NaSr₂CBr (space group P4mm), +0.75% uniaxial strain along [100] by PET-MAD-S 1.6 (machine-learned potential) → cell volume per atom 29.8 Å³/atom
HfMoO5 (space group Pm) by PW91 (remark: doubtful) → electron effective mass 0.77 m0
Ru₄Ge₃Pb (space group R3) by DFT (r2SCAN) (remark: doubtful: it includes the strain energy of another functional's geometry) → formation energy per atom -0.03 eV/atom
CaCd₂As₂ (space group P3̄m1) by DFT (r2SCAN) → wavenumber of the lowest-lying optical phonon at the Brillouin zone centre (negative if imaginary) 65.29 cm-1
bcc Fe (space group Im-3m) by DFT-LDA → elastic stiffness c12 199.4 GPa, elastic stiffness c44 152.6 GPa, largest on-site spin moment 1.917 μB, Poisson's ratio (Voigt–Reuss–Hill average) 0.298, vL (polycrystal) 6.797 km/s, transverse acoustic velocity vT in polycrystalline form 3.648 km/s [measured: C12 146 GPa (single crystal, derived from measured Young's and shear moduli), C44 117 GPa (bcc), ordered moment 2.2 μB (for Fe, neutron scattering), Poisson's ratio 0.286 (300 K), longitudinal speed of sound 5950 m/s (298 K, electrolytic iron), transverse speed of sound 3225 m/s (polycrystal, soft iron)]
CeLaTa₂S₂ (space group P4mm) by DFT (PBE) → cell volume per atom 24.1 Å³/atom
WCr3O8 (space group Cmmm) by DFT (PBE) → net spin moment 0.66 μB/atom
InCu₃O₂ (space group Cmme) by SevenNet-0 (machine-learned potential) → formation energy per atom -0.48 eV/atom
GeSiO4 (space group Imm2) by SevenNet-0+D3(BJ) (machine-learned potential) → formation energy per atom -2.24 eV/atom
WMo₂N₃ (space group C2/m) by DFT-LDA → N(E) within ~0.4 eV of EF 0.470 states/eV per atom
W₂MoN₃ (space group P6̄m2), -2% uniaxial strain along [1-100] by DFT (PBE) → cell volume per atom 10.2 Å³/atom
Na₃BrI₂ (space group P4/mmm) by DFT (PBEsol) → volumetric mass density 3.788 g/cc, mean NN distance 3.353 Å, lattice parameter a 3.893 Å, length of lattice vector c 11.64 Å, first-shell ⟨d⟩ at the Na site 3.536 Å